According to HSE06 hybrid DFT, ordered WSe$_{0.75}$Te$_{1.25}$ [Cm] has a theoretical smallest direct gap of 1.329 eV.

According to HSE06+D3(BJ), C$_{4}$H$_{7}$BrINS$_{2}$ [Cc] (under 12 GPa) has a theoretical smallest direct gap of 3.211 eV.

At the vdW-DF-C09 level, ScGeSbS$_{4}$ [R3m] (with the lattice vectors of ScGeSbSe$_{4}$) shows a theoretical smallest direct gap of 0.431 eV.

At the rVV10 level, C$_{6}$H$_{2}$Br$_{2}$N$_{2}$O [P2$_{1}$2$_{1}$2$_{1}$] (under 4 GPa) shows a theoretical smallest direct gap of 1.579 eV.

According to HSE12, SeOF2 [P21/m] has a theoretical smallest direct gap of 6.230 eV.

According to GW (G0W0@r²SCAN), PF$_{3}$ [Ama2] (-1.5% isotropic strain within the (100) plane) has a theoretical smallest direct gap of 10.52 eV.

According to HSE12, La$_{2}$SnBr$_{2}$ [R$\bar{3}$m] (+2% biaxial (0001) strain at constant perpendicular cell length) has a theoretical smallest direct gap of 1.195 eV.

According to HSE06 hybrid DFT, Cs3KRb2O6 [Imm2] has a theoretical smallest direct gap of 3.389 eV.

At the GGA-PBEsol level, LiTlO [Pmmn] shows a theoretical smallest direct gap of 0.904 eV.

At the rVV10 level, YAuOS [Cmme] (-1% isotropic strain within the (001) plane) shows a theoretical smallest direct gap of 0.429 eV.

At the HSE06 hybrid DFT level, rhombohedral LaGaO$_{3}$ [R$\bar{3}$c] (+3.6% shear deformation between [0001] and [1$\bar{1}$00]) shows a theoretical smallest direct gap of 5.572 eV, an energy relative to the unstrained cell of 3.917 meV/atom and a shear stress of 2.983 GPa. In experiments on unstrained LaGaO3 (orthorhombic perovskite, Pnma), the band gap is 4.4 eV.

At the r²SCANh level, PtAgO$_{2}$ [P2/m] shows a theoretical smallest direct gap of 1.711 eV.

According to HSE06 hybrid DFT, rhombohedral BaBiO$_{3}$ [R$\bar{3}$] (under uniaxial strain of -3% in the [0001] direction, other dimensions fixed) has a theoretical smallest direct gap of 2.112 eV, an energy relative to the unstrained cell of 9.417 meV/atom and a uniaxial stress, positive in tension of -5.641 GPa.

According to HSE06 hybrid DFT, ordered Rb$_{0.4}$Na$_{0.6}$Br [C2/m] has a theoretical smallest direct gap of 5.173 eV.

At the HSE06+D3 level, ordered Ga$_{0.5}$Al$_{0.5}$Te [P$\bar{6}$m2] shows a theoretical smallest direct gap of 1.846 eV, a shear modulus (Hill average) of 13.49 GPa, a Young's modulus (Hill average) of 33.09 GPa, an elastic constant C11 of 75.62 GPa, an elastic constant C12 of 18.66 GPa and an elastic constant C13 of 5.14 GPa.

At the DSH level, Cs$_{2}$NbO$_{3}$F [I4mm] (with the lattice vectors of Rb$_{2}$NbO$_{3}$F) shows a theoretical smallest direct gap of 5.289 eV.

According to DFT-LDA, C$_{6}$H$_{9}$FO$_{4}$ [P2$_{1}$2$_{1}$2$_{1}$] has a theoretical smallest direct gap of 3.950 eV.

At the HSE06 hybrid DFT level, Al$_{2}$SnSe [I$\bar{4}$2d] shows a theoretical smallest direct gap of 1.624 eV.

At the r2SCAN meta-GGA level, SrCuSF [P4/nmm] (-1.2% strain applied along the [001] axis) shows a theoretical smallest direct gap of 2.093 eV. When unstrained SrCuSF (P4/nmm) is measured, the band gap is 3.1 eV.

At the DD-r²SCANH level, M'-YTaO$_{4}$ [P2/c] shows a theoretical smallest direct gap of 7.070 eV. As measured, YTaO4 (C2/c) has a band gap of 5.0 eV (transmittance).

At the HSE06 hybrid DFT level, ZrTi$_{2}$Pt$_{3}$Si$_{3}$ [P3m1] (-1% isotropic strain within the (0001) plane) shows a theoretical smallest direct gap of 2.255 eV, a hole mass (harmonic mean over directions) of 0.606 m_e, an energy relative to the unstrained cell of 3.884 meV/atom and a mean in-plane stress, positive in tension of -3.458 GPa.

At the HSE06 hybrid DFT level, α-GeSe (-1.5% isotropic strain within the (001) plane) shows a theoretical smallest direct gap of 1.386 eV. In experiments on unstrained GeSe (Pnma), the smallest direct gap is 1.15 eV (single crystal, room-temperature absorption).

According to HSE06 hybrid DFT, TiSiO$_{4}$ [F$\bar{4}$3m] has a theoretical smallest direct gap of 6.200 eV.

According to DD-r²SCANH, C$_{10}$H$_{18}$ [P2$_{1}$/c] (under 1.5 GPa) has a theoretical smallest direct gap of 9.679 eV.